First-principles data

CuAu-I ordered InGaAs2, -1.5% biaxial strain in the (001) plane by PET-MAD-S 1.6 (machine-learned potential) -> volume 25.2 Å³ per atom
Ba3ZrSn2O9 in Cmmm, No. 65 by GGA-PBEsol (remark: doubtful) -> hole mass (harmonic mean over directions) 1.110 m_e
BiSbSe2Te, free-standing 2D crystal by GGA-PBEsol -> ionization potential 5.59 eV
Ti4AlSiC2 in Pm, No. 6 by GGA-PBE -> volume 13.5 Å³ per atom
BN in Fmm2, No. 42 by r2SCAN+rVV10 -> volume 8.9 Å³ per atom [measured: BN (F-43m): volume 5.91 Å³/atom (diffraction)]
BiRuSc2O6 in R3, No. 146, at 5 GPa by WC -> net magnetic moment 0.10 μB per atom
CsCl-type CoFe, -3% uniaxial strain along [110] by MEAM (force field) -> energy relative to the unstrained cell 6.185 meV/atom, uniaxial stress, positive in tension -5.214 GPa
Ta2Nb2MoC5 in R-3m, No. 166, +3% biaxial strain in the (0001) plane, other dimensions held by GGA-PBE -> mean distance to the nearest neighbour 2.268 Å, shortest distance from Mo to its first shell of neighbours 2.248 Å, longest distance from Mo to its first shell of neighbours 2.248 Å
Cr2Fe3O8 in Cmce by PBE+U -> lattice constant a 6.091 Å, lattice constant b 11.60 Å, lattice constant c 8.411 Å
BaSrHf2O6 in Fm-3m by r²SCAN -> energy relative to the P4/mmm order with 33% unlike pairs 3.809 meV/atom
GeSi2 in P3m1, -2.4% biaxial strain in the (11-20) plane by GFN1-xTB (tight binding) (remark: without LO-TO splitting) -> highest zone-center phonon frequency 463 cm⁻¹
HfMo2N3 in C2/m, No. 12, C2/m order with 33% unlike pairs by GGA-PBE -> lattice constant a 12.54 Å, lattice constant b 2.955 Å, lattice constant c 7.661 Å, density 10.67 g/cm³, mean distance to the nearest neighbour 2.192 Å, β of the conventional cell 115.3 °
PdCdSi in Fmmm, No. 69, at 3 GPa by GGA-PBEsol -> longest distance from Pd to its first shell of neighbours 2.732 Å, change in volume -2.273 %
PbSiO4 in P2_1, No. 4 by WC (remark: doubtful: it includes the strain energy of another functional's geometry) -> formation energy -1.68 eV per atom
TiMoCN in P3m1, No. 156, -0.5% uniaxial strain along [1-100] by r²SCAN -> calculated band gap 0.00 eV
NiAuAg6In4 in Cm by GGA-PBEsol -> formation energy -0.05 eV per atom